LaPdAs [P63/mmc] by PBEsol -> volume 21.6 Å³ per atom
Ag6TcF12 [R-3, No. 148] by r2SCAN -> formation energy -1.59 eV per atom
LaCrTeO6 [P-31c, No. 163] by r2SCAN+U -> net magnetic moment 0.00 μB per atom
La6MoO12 [R-3, No. 148] by HSE06 -> calculated least direct gap 3.93 eV, density 6.18 g/cm³, energy above competing phases 17 meV/atom
TaCo2B2 [I4/mmm, No. 139], (1 0 3) slab, slab: large by r2SCAN -> adsorption energy of O by r2SCAN -1.86 eV
Nb5Se2S2 [C2/m], (20-1) surface by r2SCAN -> surface energy 0.79 J/m²
CNSOF5 [Pnma, No. 62], (1 0 1) slab by r2SCAN+rVV10 -> surface energy 0.17 J/m²
CaZr(BO3)2 [R-3] by r2SCAN+rVV10 -> density 3.68 g/cm³, energy above competing phases 15 meV/atom, cohesive energy 7.00 eV/atom
Na2SnTeO6 [P2_1/c, No. 14] by HSE06 -> net magnetic moment 0.00 μB per atom
Zr5CdBi3 [P63/mcm], (10-10) surface by RPBE -> adsorption energy of CO by RPBE -2.109 eV
SrY2Se4 [Pnma, No. 62] by HSE06 -> calculated least direct gap 2.26 eV
In2SeS5 [P1, No. 1] by r2SCAN+rVV10, without spin-orbit coupling, over all directions -> mean electron effective mass 1.73 electron masses
TlLa3O6 [Ia-3] by HSE06 -> formation energy -2.74 eV per atom
CaAgP [P6_3/mmc, No. 194] by r2SCAN -> volume 20.8 Å³ per atom [observed: CaAgP (P-62m): volume = 19.93 Å³/atom (diffraction)]
V8N [P42/mnm], (310) surface by r2SCAN -> work function 4.15 eV
PrIn2Sn [P4/mmm] by r2SCAN -> density 7.64 g/cm³, energy above competing phases -1 meV/atom, states at Fermi level 0.48 per eV per atom